Calculated properties

cubic CoCuRh4O8 [F-43m], ε = -2.25% along [001], all other strain components zero by DFT-PBEsol (remark: doubtful) → mean density of states in a window of roughly ±0.4 eV centred on EF 0.431 states/eV per atom, spin polarization near EF -25.59 %, total energy per atom referenced to zero strain 4.579 meV/atom
ZrSeTe, free-standing 2D crystal by DFT-PBEsol → heat of formation -1.09 eV per atom
orthorhombic Tb3Fe2Si3 [Cmcm] by DFT-PBE → heat of formation -0.65 eV per atom
monoclinic hafnium(IV) selenide (HfSe2) [P2_1/c], under biaxial strain of +1% in the (100) plane by DFT-r2SCAN → volume per atom 23.6 A^3/atom
CaTi3O6 [P4/mmm], on the lattice of BaTi3O6 by vdW-DF-cx → mean density of states in a window of roughly ±0.2 eV centred on EF 0.409 states/eV per atom, spin polarization near EF 74.38 %, largest single-site spin moment (m_max) 1.655 μ_B
cubic Hf4Co7Ge6 [Im-3m], +2.4% biaxial strain in (110), no Poisson relaxation by DFT-PBEsol → computed VBM–CBM gap 0.00 eV
tetragonal BaCa2PAs [P4mm], under biaxial strain of +1.6% in the (100) plane by GW (G₀W₀@PBE) → computed minimum direct band gap 2.476 eV
rutile SnO2 [P42/mnm] by DFT-PBEsol → CBM effective mass 0.18 m_0; vs observed: electron mass = 0.3 m_e (density-of-states)
orthorhombic GaAlN2 [Pmn2_1], under 6 GPa by DFT-PBEsol → a-axis lattice constant 3.117 Å, lattice parameter b 5.395 Å, lattice parameter c 5.042 Å, ρ 4.885 g/cm^3, nearest-neighbor distance averaged over all atoms 1.884 Å, minimum first-shell coordination distance d_min of N 1.868 Å
rhombohedral germanium carbide (GeC) [R-3m] by DFT-PBE → computed VBM–CBM gap 0.42 eV
GeTiCSn [P3m1] by PET-OMAD-S (machine-learned potential) → C44 26.37 GPa, VRH Poisson's ratio 0.356, speed of sound (longitudinal, polycrystalline) 4.720 km/s, aggregate shear-wave velocity VS 2.229 km/s, θD from elastic constants 284.0 K
scheelite lanthanum orthoniobate, under biaxial strain of +0.75% in the (001) plane by DFT-PBE → a-axis lattice constant 5.470 Å, lattice parameter c 11.65 Å, ρ 5.639 g/cm^3, nearest-neighbor distance averaged over all atoms 1.985 Å, minimum first-shell coordination distance d_min of O 1.877 Å, maximum first-shell bond length around oxygen 1.877 Å; vs observed: unstrained LaNbO4 (monoclinic, C2/c): density = 5.906 g/cm³ (powder, X-ray density, XRD unit cell)
rhombohedral LiScS2 [R-3m], under biaxial strain of -3% in the (0001) plane by PET-OMAD-S+D3(BJ) (machine-learned potential) → minimum optical phonon frequency ω_min at the Γ point (imaginary modes negative) 223.6 cm^-1
cubic tungsten triselenide (WSe3) [Pm-3m] by DFT-PBE → C44 15.74 GPa
Cu4In3AlO8 [P2/m], at 6 GPa by DFT-r2SCAN → maximum first-shell bond length around oxygen 2.195 Å, ΔV/V -3.858 %
cubic CsPbBr3 [Pm-3m] by DFT-PBEsol → volume per atom 40.6 A^3/atom; vs observed: volume = 40.45 Å³/atom (diffraction)